{"formula": "MgMo₅S₈", "sg": "F4̄3m", "xc": "DFT (PBEsol)", "lowest zone-center optical phonon frequency (negative if imaginary) [cm⁻¹]": 91.90}
{"formula": "GeTiO3", "sg": "Pm-3m", "xc": "HSE06+BSE", "median optical transition energy [eV]": 4.915}
{"formula": "FeTi2Si2", "sg": "P4/mbm", "case": "+1.5% biaxial strain in the (100) plane, other dimensions held", "xc": "DFT (PBEsol)", "average nearest-neighbour interatomic distance [Å]": 2.407, "shortest center-to-vertex distance in the Ti coordination polyhedron [Å]": 2.529, "distance from Ti to its farthest first-shell neighbor [Å]": 3.191}
{"formula": "Ti2ZrRuN4", "sg": "P-6m2", "xc": "DFT-LDA", "remark": "doubtful: it includes the strain energy of another functional's geometry", "formation energy [eV/atom]": -1.22}
{"formula": "MoTiGaC", "sg": "P3̄m1", "case": "using the MoCrGaC cell parameters", "xc": "r2SCAN meta-GGA", "calculated energy gap [eV]": 0.00}
{"formula": "YNiCu", "sg": "Pmma", "case": "(100) in-plane biaxial strain of -1%", "xc": "r2SCAN meta-GGA", "distance from Y to its farthest first-shell neighbor [Å]": 3.090, "out-of-plane strain normal to (100) [%]": 1.220}
{"formula": "LuScCu₂Si₂", "sg": "P6̄m2", "xc": "PET-OMat-S (machine-learned potential)", "formation energy [eV/atom]": -0.64}
{"formula": "TiMnCo₆", "sg": "P4/mmm", "xc": "DFT (PBEsol)", "formation energy [eV/atom]": -0.14}
{"formula": "Al8P5Bi3", "sg": "Amm2", "xc": "r2SCAN meta-GGA", "m_e* [m_e]": 0.30}
{"formula": "strontium pyroniobate", "sg": "C2/m", "xc": "B1WC", "calculated energy gap [eV]": 5.48, "experimental value": "Sr2Nb2O7 (phase not stated): band gap 3.9 eV (indirect, with tail to 3.4 eV, photoelectrolysis quantum efficiency)"}
{"formula": "TiNi₂Si₆", "sg": "P3̄m1", "case": "(0001) in-plane biaxial strain of -2%", "xc": "rev-vdW-DF2", "N(E) within ~0.2 eV of E_F [states/eV per atom]": 0.384}
{"formula": "YAgAl", "sg": "C2/m", "xc": "HSE12s", "N(E) within ~0.2 eV of E_F [states/eV per atom]": 0.458, "energy per atom referenced to the Imm2 structure [meV/atom]": 28.45}
{"formula": "Ba₂WInO₆", "sg": "Fm3̄m", "xc": "DFT (PBEsol)", "Poisson's ratio ν_H in the Hill approximation": 0.296, "v_L (polycrystal) [km/s]": 5.721, "transverse sound velocity v_t of the polycrystalline aggregate [km/s]": 3.078, "θ_D from elastic constants [K]": 424.9}
{"formula": "HfZrGe₂O₈", "sg": "C2/m", "xc": "r2SCAN meta-GGA", "formation energy [eV/atom]": -2.76}
{"formula": "VCo5Al2", "sg": "R-3m", "xc": "HISS", "remark": "doubtful: the run may have ended in a false, metastable or unconverged electronic or spin state", "average volume per atom [A^3/atom]": 13.4}
{"formula": "brannerite-type zinc metavanadate", "sg": "C2/m", "case": "(010) in-plane biaxial strain of +1.5%", "xc": "r2SCAN meta-GGA", "average volume per atom [A^3/atom]": 11.2, "experimental value": "unstrained ZnV2O6 (C2): volume 11.07 Å³/atom (diffraction)"}
{"formula": "NaLi2LaP2", "sg": "P-3m1", "xc": "vdW-DF2", "average volume per atom [A^3/atom]": 20.1}
{"formula": "PdAgSn₆", "sg": "R3̄", "xc": "PET-OMat-S (machine-learned potential)", "remark": "without LO-TO splitting", "highest Γ-point phonon frequency [cm⁻¹]": 164}
{"formula": "germanium(IV) selenide", "sg": "I4̄2d", "xc": "DFT (PBEsol)", "average volume per atom [A^3/atom]": 26.7}
{"formula": "Ir2Co5", "sg": "R-3m", "case": "+1.5% biaxial strain in the (0001) plane", "xc": "DFT (PBEsol)", "average volume per atom [A^3/atom]": 12.0}
{"formula": "Au3AgIn3Sb2", "sg": "I-4m2", "case": "-3% biaxial strain in the (110) plane, other dimensions held", "xc": "r²SCAN+SOC", "N(E) within ~0.2 eV of E_F [states/eV per atom]": 0.270}
{"formula": "silver tetrathioarsenate", "sg": "Pmn2₁", "case": "shear strain of +6.75% between the [100] and [010] directions", "xc": "DFT (PBEsol)", "m_e* [m_e]": 0.08}
{"formula": "Al₂PAs", "sg": "R3m", "case": "under biaxial strain of -2.4% in the (101̄0) plane, other dimensions fixed", "xc": "r2SCAN meta-GGA", "elastic strain energy [meV/atom]": 16.99, "avg. in-plane stress (+ = tension) [GPa]": -5.442}
{"formula": "VNi2Se6", "sg": "C2/m", "xc": "HSE06 hybrid DFT", "N(E) within ~0.2 eV of E_F [states/eV per atom]": 0.192, "spin polarisation in the vicinity of the Fermi level [%]": 11.80, "largest on-site spin moment [Bohr magnetons]": 1.752}